Simulation summary

With AM05, we obtain for AuAg2Pd (P-6m2) (remark: doubtful: it includes the strain energy of another functional's geometry) an enthalpy of formation of -0.04 eV per atom.
Calculations on Rb2PbCl6 (Fm-3m) with rSCAN (remark: doubtful: it includes the strain energy of another functional's geometry) yield an enthalpy of formation of -1.56 eV per atom. As measured, it has a formation enthalpy of -1293 kJ/mol (single crystal, 298 K).
Calculations on V2MoB6 (R-3m) with PET-OMAD-S (machine-learned potential) yield an enthalpy of formation of -0.63 eV per atom.
With PBEsol, we obtain for CaNi2P2 (I4/mmm) an enthalpy of formation of -0.95 eV per atom.
Calculations on NiCuAl (P3m1) with r2SCAN yield an enthalpy of formation of -0.13 eV per atom.
Calculations on beta-Si3N4 (started as P63) with PBEsol yield an enthalpy of formation of -1.26 eV per atom. Experimentally, it has a formation enthalpy of -828 kJ/mol (powder, 298.15 K, fluorine combustion calorimetry).
With PET-OMAD-S (machine-learned potential), we obtain for Sb2AlP3 (I-4m2) an enthalpy of formation of 0.17 eV per atom.
With WC, we obtain for WHfC2 (P-6m2) an enthalpy of formation of -0.30 eV per atom.
Calculations on Hf2MoTiN4 (I4/mmm) with optB86b-vdW (remark: doubtful: it includes the strain energy of another functional's geometry) yield an enthalpy of formation of -1.56 eV per atom.
With PBEsol, we obtain for YGaN2 (P3m1) an enthalpy of formation of -0.93 eV per atom.
Calculations on ordered AlSb0.25P0.75 (P-43m) with PET-MAD-S 1.6+D3(BJ) (machine-learned potential) yield an enthalpy of formation of -0.52 eV per atom.
With PBEsol, we obtain for Li3Ca (Pm-3m) an enthalpy of formation of 0.06 eV per atom.